Task: estimate the r²SCAN result for a neutral In-on-Sc antisite (site 2 of 3) in InSc3N4 (space group Pmm2) (32-atom cell).
Answer: mean outward displacement of first-shell atoms from the defect site 0.046 angstrom and displacement d_max of the most displaced host atom 0.093 angstrom

Task: estimate the PBEsol result for Lu2Zn17 (space group R-3m).
Answer: volume 15.0 A^3/atom
As measured, it has a volume of 15.85 Å³/atom (diffraction).

Q: What does r²SCAN give for the (0001) surface of C40 VSi2 (space group P6222) (10.5 Å film) (remark: doubtful: it includes the strain energy of another functional's geometry)?
A: The surface energy σ is 2.09 J m-2.

Task: estimate the PBE result for Pb substituting for In (4-fold site) in tetragonal InTe (space group I4/mcm) (1 in 16) (remark: doubtful: the moment doesn't fit the electron count, so bands are partly filled on this k-mesh).
Answer: cell spin magnetic moment 0.749 Bohr magnetons and maximum atom-resolved spin moment 0.070 Bohr magnetons

Q: What does MACE-MPA-0 (machine-learned potential) give for Al substituting for Si (site 2 of 2) in SiGe (space group P63mc) (1 in 16)?
A: The substitutional energy is 0.35 eV.

Task: estimate the revPBE+D3(BJ) result for Sb(Se) in Ga2TeSe (space group P63mc) (1 in 8) (remark: doubtful: the moment doesn't fit the electron count, so bands are partly filled on this k-mesh).
Answer: cell spin magnetic moment 0.555 Bohr magnetons and maximum atom-resolved spin moment 0.049 Bohr magnetons

Q: What does HSE06@PBE give for the (10-10) facet of 4H-ZnS (13.3 Å film)?
A: The calculated band gap is 2.98 eV.
Experiment gives bulk ZnS (4H, P63mc) a band gap of 3.85 eV.

Q: What does r2SCAN+D3(BJ) give for tetragonal BiOI?
A: The volume is 24.6 A^3/atom.
As measured, BiOI (P4/nmm) has a volume of 24.34 Å³/atom (295 K, diffraction).

Task: estimate the r²SCAN result for the (110) facet of CaF2-type CoSi2 (9.4 Å film).
Answer: work function φ 4.95 eV
When CoSi2 (Fm-3m) is measured, the work function is 4.4 eV.

Q: What does PBEsol give for Ru(Rh) in MgRh2O4 (space group I41/amd) (1 in 8)?
A: The substitutional energy is 0.44 eV.

Q: What does EAM (force field) give for the (100) facet of TaMo (space group Cmmm) (4.9 Å film)?
A: The surface energy σ is 2.48 J m-2.

Task: estimate the PBE+D3(BJ) result for Sb2STe2 (space group R3m).
Answer: calculated direct band gap 0.444 eV